formula  space group  lab value  functional  remark  calculated E$_g$ [eV]
Sc3IrO7  C2221  -  DFT-HSE06  -  1.61
Hg8Cd3MoTe12  P1  -  DFT-HSE06  -  0.00
PtGa$_{15}$Sn$_8$O$_{32}$  P1  -  DFT-HSE06  -  1.61
Pt$_{15}$B$_{16}$As  Cm  -  DFT-r2SCAN  -  0.00
CrGe$_{15}$Te$_8$Se$_8$  P1  -  DFT-HSE06  -  0.90
SmCrGeO5  Pbam, no. 55  -  r2SCAN+U  4f levels left out  3.36
Ca$_2$Ni$_3$O$_8$  C2/m  -  QSGW  -  2.84
Gd4CCl5  C2/m  -  DFT-HSE06  -  0.00
Ag$_5$SbS$_4$  Cmc2$_1$  band gap = 1.6 eV (stephanite)  DFT-HSE06  -  1.56
Cu$_2$CdSiSe$_4$  Pmn2$_1$  -  DD-r2SCANH with spin-orbit coupling  -  1.62
ordered AlSb$_{0.5}$P$_{0.5}$  I$\bar{4}$2d  -  r2SCAN+rVV10  -  1.46
Cs2CoO3  Cmce  -  DFT-HSE06  -  3.05
MnSn$_4$Se$_5$  I4  -  DFT-HSE06  -  0.84
AgCuAl$_2$S$_4$  I$\bar{4}$2m  -  DFT-r2SCAN  -  1.82
Ca4Ag3Zn  Pmm2  -  DFT-r2SCAN  -  0.00
Pd$_8$In$_2$Te  P4/mmm  -  DFT-HSE06  -  0.00
Ce$_2$Rh$_6$Be  Fm$\bar{3}$m  -  DFT-r2SCAN  -  0.00
AgAl$_3$As$_2$Se$_2$  P$\bar{4}$m2  -  DD-r2SCANH with spin-orbit coupling  -  2.38
Zn2BeO3  Imm2  -  DFT-HSE06  -  3.60
Hf$_2$TiO$_6$  Pbcn  -  DFT-HSE06  -  5.14
SrPb$_2$(BO$_3$)$_2$  P$\bar{3}$  -  DFT-HSE06  -  4.35
Cd3Ga2Te6  C2  -  DFT-HSE06  -  1.54
In$_{31}$RuTe$_{16}$S$_{32}$  Cm  -  DFT-HSE06  -  1.59
BaY$_2$NiO$_5$  Immm  band gap = 2.3 eV (photoemission and inverse photoemission)  DFT-HSE06  -  3.62